Computed values

formula & symmetry & system & method & remark & result & measured \\
\hline
tetragonal Cd$_4$AsSe$_2$I & I$\bar{4}$2m, #121 & - & HSE06 & - & lattice constant a 6.298 Å; lattice constant c 12.64 Å; density 5.360 g/cm³; mean distance to the nearest neighbour 2.654 Å; shortest distance between two atoms 2.566 Å & - \\
tetragonal BaZrO$_3$ (barium zirconium oxide) & I4/mcm, #140 & point defect Te$_{Zr}$, 1 out of 8 & PBEsol & - & lattice constant a 5.911 Å; lattice constant c 8.420 Å; mean distance from the doped site to its 6 nearest neighbours 2.160 Å; change in volume per atom 0.945 % & - \\
ε-Cu3Sn & Pmmn & - & r2SCAN & - & lattice constant a 4.287 Å; lattice constant b 5.484 Å; lattice constant c 4.787 Å; density 9.129 g/cm³; mean distance to the nearest neighbour 2.612 Å; mean distance from Cu to its 12 nearest neighbours 2.705 Å & a = 4.32, b = 5.49, c = 4.74 Å (diffraction, on the paper's own axes), density = 8.9 g/cm³ (orthorhombic Cu3Ti type) \\
hexagonal Mo$_3$Ru$_5$ & P$\bar{6}$m2, #187 & point defect Fe$_{Mo}$ (site 2 of 2), 8.33% Fe doping & r2SCAN & - & lattice constant a 2.735 Å; lattice constant c 17.43 Å; mean distance from the doped site to its 12 nearest neighbours 2.680 Å; change in volume per atom -1.116 % & - \\
Rh5Pt7 & C2/m & Al substituting for Pt (next to 6 Pt and 6 Rh), 1 in 21 & r2SCAN & - & lattice constant a 11.64 Å; lattice constant b 3.862 Å; lattice constant c 8.699 Å; mean distance from the doped site to its 12 nearest neighbours 2.701 Å; change in volume per atom -0.404 % & - \\
Sr4Fe3IrSi4 & P-4m2 & - & r2SCAN & - & lattice constant a 4.068 Å; lattice constant c 17.49 Å & - \\
monoclinic HfTiS$_2$Se$_2$ & P2/m, #10 & - & r²SCAN+D3(BJ) & - & lattice constant a 5.984 Å; lattice constant b 3.582 Å; lattice constant c 6.203 Å; density 5.601 g/cm³; mean distance to the nearest neighbour 2.502 Å; mean distance from Hf to its 6 nearest neighbours 2.600 Å & - \\
tetragonal LaY$_2$In$_3$ & P4/mmm, #123 & - & r2SCAN & - & lattice constant a 3.805 Å; lattice constant c 11.55 Å & - \\
monoclinic Sc$_4$GeO$_8$ & C2/m, #12 & - & HSE06 & - & lattice constant a 12.16 Å; lattice constant b 3.090 Å; lattice constant c 9.902 Å; density 4.076 g/cm³; mean distance to the nearest neighbour 1.965 Å; β of the conventional cell 123.6 ° & - \\
trigonal CaScCu$_2$Ga$_2$ & P$\bar{3}$m1, #164 & - & r2SCAN & - & lattice constant a 4.304 Å; lattice constant c 6.907 Å; density 5.269 g/cm³; mean distance to the nearest neighbour 2.665 Å; shortest distance between two atoms 2.486 Å & - \\
Mg2TiO4 & P4122 & Sc substituting for Ti, 1 in 4 & r2SCAN & - & lattice constant a 5.994 Å; lattice constant c 8.486 Å; mean distance from the doped site to its 6 nearest neighbours 2.089 Å; change in volume per atom 1.795 % & - \\
TiPd7Cu4 & P-3m1 & In substituting for Pd (next to 4 Cu, 7 Pd and 3 Ti), 3.57% In & r2SCAN & - & lattice constant a 4.299 Å; lattice constant c 10.52 Å; mean distance from the doped site to its 14 nearest neighbours 2.856 Å; change in volume per atom 0.972 % & - \\
trigonal SrMgPt$_2$Si$_2$ & P$\bar{3}$m1, #164 & - & r2SCAN & - & lattice constant a 4.237 Å; lattice constant c 7.421 Å; density 8.037 g/cm³; mean distance to the nearest neighbour 2.656 Å; shortest distance between two atoms 2.447 Å & - \\
hexagonal Hf$_5$ZnSb$_3$ & P6$_3$/mcm, #193 & point defect In$_{Sb}$, 16.7% In doping & r2SCAN & - & lattice constant a 8.560 Å; lattice constant c 5.758 Å; mean distance from the doped site to its 9 nearest neighbours 3.009 Å; change in volume per atom 0.273 % & - \\
Co2P2O7 & C2/m & - & HSE06 & - & lattice constant a 6.533 Å; lattice constant b 8.396 Å; lattice constant c 4.488 Å; density 4.045 g/cm³; mean distance to the nearest neighbour 1.625 Å; β of the conventional cell 103.3 ° & - \\
Zr4Sb2AsP & P-3m1 & - & PBEsol & - & lattice constant a 3.833 Å; lattice constant c 13.29 Å; density 7.015 g/cm³; mean distance to the nearest neighbour 2.694 Å; shortest distance between two atoms 2.586 Å & - \\
LiBC2O4F2 & Cmcm & N substituting for O (site 1 of 2), 1 in 16 & HSE06 & - & lattice constant a 6.437 Å; lattice constant b 12.18 Å; lattice constant c 6.578 Å; mean distance from the doped site to its nearest neighbour 1.250 Å; change in volume per atom 6.770 % & - \\
hexagonal La$_3$Ag$_2$NiSn$_3$ & P$\bar{6}$2m, #189 & - & r2SCAN & - & lattice constant a 7.840 Å; lattice constant c 4.203 Å; density 7.773 g/cm³; mean distance to the nearest neighbour 2.954 Å; mean distance from Sn to its 12 nearest neighbours 3.246 Å & - \\
BaSr2Zn & C2/m & In substituting for Zn, 1 in 8 & r2SCAN & - & lattice constant a 8.207 Å; lattice constant b 8.211 Å; lattice constant c 11.38 Å; mean distance from the doped site to its 8 nearest neighbours 3.516 Å; change in volume per atom 1.066 % & - \\
monoclinic Mg$_2$Zn$_2$S$_3$Te & Cm, #8 & point defect Al$_{Mg}$ (next to 2 S and 2 Te), 25% Al doping & r2SCAN & - & lattice constant a 13.24 Å; lattice constant b 4.099 Å; lattice constant c 6.971 Å; mean distance from the doped site to its 4 nearest neighbours 2.455 Å; change in volume per atom -0.122 % & - \\
orthorhombic CsCuS & Cmcm, #63 & point defect P$_{S}$, 1 out of 12 & HSE06 & - & lattice constant a 5.354 Å; lattice constant b 14.99 Å; lattice constant c 5.217 Å; mean distance from the doped site to its 2 nearest neighbours 2.177 Å; change in volume per atom 0.560 % & - \\
tetragonal W$_2$Ir$_3$Zn & P4/mmm, #123 & point defect Ga$_{Zn}$, 1 out of 4 & r2SCAN & - & lattice constant a 2.799 Å; lattice constant c 11.09 Å; mean distance from the doped site to its 12 nearest neighbours 2.704 Å; change in volume per atom 0.073 % & - \\
Gd2O3 & - & (0001) film, about 12 Å thick & PBEsol & - & lattice constant a 3.705 Å; mean distance to the nearest neighbour 2.300 Å; height between the outermost atoms 10.01 Å & - \\
La2TaNbO8 & P2 & Zr substituting for La (site 1 of 2), 1 in 4 & r2SCAN & - & lattice constant a 5.223 Å; lattice constant b 5.531 Å; lattice constant c 5.439 Å; mean distance from the doped site to its 8 nearest neighbours 2.272 Å; change in volume per atom -5.501 % & - \\
LiBa2RuO6 & Fm-3m & Ni substituting for Li, 1 in 4 & r2SCAN & - & lattice constant a 8.045 Å; mean distance from the doped site to its 6 nearest neighbours 2.073 Å; change in volume per atom -0.603 % & - \\
tetragonal BaAu$_2$ & I4$_1$/amd, #141 & - & r2SCAN & - & lattice constant a 4.499 Å; lattice constant c 17.25 Å; density 10.11 g/cm³; mean distance to the nearest neighbour 2.975 Å; shortest distance between two atoms 2.731 Å & - \\
HfTi4NbN6 & P3m1 & - & PBEsol & - & lattice constant a 3.029 Å; lattice constant c 14.89 Å & - \\
tetragonal CaRh$_2$GeP & I4mm, #107 & point defect In$_{Ge}$, 11.1% In doping & r2SCAN & - & lattice constant a 4.062 Å; lattice constant c 10.28 Å; mean distance from the doped site to its 5 nearest neighbours 2.618 Å; change in volume per atom 1.290 % & - \\
cubic perovskite potassium vanadium trifluoride & - & point defect Ba$_{K}$, 1 out of 8 & r2SCAN & not the ground state & lattice constant a 4.162 Å; mean distance from the doped site to its 12 nearest neighbours 2.846 Å; change in volume per atom 2.545 % & - \\
orthorhombic CdZnGeO$_4$ & I2$_1$2$_1$2$_1$, #24 & - & r2SCAN & - & lattice constant a 6.927 Å; lattice constant b 7.023 Å; lattice constant c 7.583 Å & - \\
monoclinic Y$_4$BiAs$_2$Se & P2/m, #10 & point defect Ta$_{Y}$ (next to 3 As, 2 Bi and 1 Se), 1 out of 16 & r2SCAN & - & lattice constant a 7.221 Å; lattice constant b 4.149 Å; lattice constant c 7.311 Å; mean distance from the doped site to its 6 nearest neighbours 2.894 Å; change in volume per atom -1.711 % & - \\
WMoS$_3$Se & - & free-standing 2D crystal & HSE06 & - & lattice constant a 3.189 Å; lattice constant b 5.515 Å; height between the outermost atoms 3.253 Å & - \\